formula & space group & case & experimental value & functional & remark & result \\
\hline
Ge1 Ni5 & C2/m & +1% biaxial strain in the (100) plane & - & r²SCAN & - & volume per atom 11 Å³/atom \\
Pt1 Se3 Ta1 Te1 & Cm & +2% biaxial strain in the (100) plane & - & HSE06+D3(BJ) & - & calculated band gap 0.0 eV \\
C1 I1 N1 & R3m & - & - & r2SCAN+D3(BJ) & - & calculated minimum direct band gap 4.771 eV \\
Cu2 Mg1 Sn1 Te4 & Amm2 & - & - & SevenNet-l3i5 (machine-learned potential) & - & E$_{f}$ -0.3 eV atom⁻¹ \\
Cu1 In4 Mn1 Se8 & R3m & - & - & r²SCAN & - & volume per atom 25 Å³/atom \\
Sn2 Te6 Zr1 & P$\bar{3}$1c & - & - & r2SCAN+D3(BJ) & - & electronic density of states near the Fermi level (within about 0.4 eV) 0.599 states/eV per atom \\
Ta2MnPt9 & P4/mmm & - & - & GGA-PBEsol & - & incompressibility 267 GPa \\
Br2 H4 K3 Rb3 & C2 & - & - & HSE & - & mean Br-site bond distance (CN = 6) 3.289 Å \\
As4 Hf1 Ni3 Pd1 Ti2 & Pm & - & - & GGA-PBEsol & without LO-TO splitting & highest-frequency Γ mode without LO–TO splitting 314 cm^-1 \\
Mn1 Ni6 Ta1 & P4/mmm & - & - & GGA-PBEsol & - & a 5.060 Å; unit cell dimension c 3.560 Å; ρ$_{calc}$ 10.71 g cm⁻³; mean NN distance 2.510 Å \\
Mg2Ge5ZnO8 & P4mm & at 2 GPa & - & B3LYP & - & calculated band gap 1.8 eV \\
Au2 F6 Mn1 & C2/m & - & - & GGA-PBEsol & without LO-TO splitting & highest-frequency Γ mode without LO–TO splitting 671 cm^-1 \\
KH2PO3S & Cm & +1% biaxial strain in the (001) plane & - & GGA-PBEsol & - & strain energy 0.422 meV/atom; average in-plane stress (σ$_{xx}$ + σ$_{yy}$)/2 (tensile > 0) 0.748 GPa \\
Co3 Cu1 Ni3 & Cm & - & - & EAM (force field) & - & incompressibility 172 GPa \\
CsKLaBiTe4 & P2/m & - & - & r2SCAN+D3(BJ) & - & hole effective mass m$_{h}$* harmonically averaged over directions 0.585 m_0 \\
As1 Mg2 Sb3 & Cmc2$_{1}$ & - & - & SevenNet-l3i5 (machine-learned potential) & - & volume per atom 33 Å³/atom \\
C$_{27}$H$_{22}$N$_{2}$O & P$\bar{1}$ & at 2 GPa & - & HSE06+D3(BJ) & - & calculated minimum direct band gap 2.663 eV; hole effective mass m$_{h}$* harmonically averaged over directions 1.964 m_0 \\
Mo1 S5 Se1 Ta2 & Cm & - & - & DFT-LDA & doubtful: it includes the strain energy of another functional's geometry & E$_{f}$ -1.2 eV atom⁻¹ \\
S2 Se4 V1 Zr2 & P3m1 & - & - & rev-vdW-DF2 & - & total magnetic moment per atom 0.1 μB/atom \\
In1 Pd2 Sr1 & P6$_{3}$/mmc & - & - & GGA-PBEsol & - & volume per atom 23 Å³/atom \\
Fe1 Pd7 & Fm$\bar{3}$m & - & - & MEAM (force field) & - & volume per atom 14 Å³/atom \\
sulfur (S) & P3$_{2}$21 & +0.5% uniaxial strain along [0001] & unstrained S (Fddd): volume = 25.78 Å³/atom (diffraction) & rev-vdW-DF2 & doubtful: it relaxed to a cell whose proportions differ from the given one's by over 8% & volume per atom 24 Å³/atom \\
Mg3Hg3Se4Te2 & P3m1 & at 1 GPa & - & r²SCAN & - & a 4.376 Å; unit cell dimension c 21.29 Å; ρ$_{calc}$ 5.858 g cm⁻³; mean NN distance 2.631 Å; shortest Mg–neighbor distance in the first coordination shell 2.555 Å; maximum distance from Mg to its first-shell neighbors 2.782 Å \\
Al8 Co1 Ga4 La2 Pt1 & I4/mmm & - & - & GGA-PBEsol & - & E$_{f}$ -0.6 eV atom⁻¹ \\
Ba1 Cu2 Pt3 & P6/mmm & -2.4% uniaxial strain along [0001] & - & DFT-LDA & - & electronic density of states near the Fermi level (within about 0.2 eV) 0.559 states/eV per atom; strain energy 6.335 meV/atom; uniaxial stress (+ tensile, − compressive) -4.528 GPa \\
Al3 Ru1 & P6$_{3}$/mmc & - & - & r²SCAN & - & a 4.206 Å; unit cell dimension c 7.949 Å; ρ$_{calc}$ 4.965 g cm⁻³; mean NN distance 2.521 Å; shortest Ru–neighbor distance in the first coordination shell 2.428 Å; maximum distance from Ru to its first-shell neighbors 2.783 Å \\
Ba1 F1 Rb1 Te1 & P4/nmm & - & - & GGA-PBEsol & - & E$_{f}$ -2.1 eV atom⁻¹ \\
Ta3Bi4 & I4/mmm & on the lattice of Ta3Sb4 & - & r²SCAN & - & electronic density of states near the Fermi level (within about 0.2 eV) 0.491 states/eV per atom \\
K2NiF4-type Ca2SiO4 & I4/mmm & - & - & HSE & - & calculated band gap 6.1 eV \\
Au4 In1 & Imma & - & - & MACE-MPA-0 (machine-learned potential) & - & volume per atom 19 Å³/atom \\
Ca6 Li1 N3 Na2 Te3 & C2/m & on the lattice of Na2LiCa6N3Se3 & - & HSE & - & calculated minimum direct band gap 1.038 eV \\
As1 Au1 Sb1 & P2$_{1}$3 & at 4 GPa & - & GGA-PBEsol & - & electronic density of states near the Fermi level (within about 0.4 eV) 0.379 states/eV per atom \\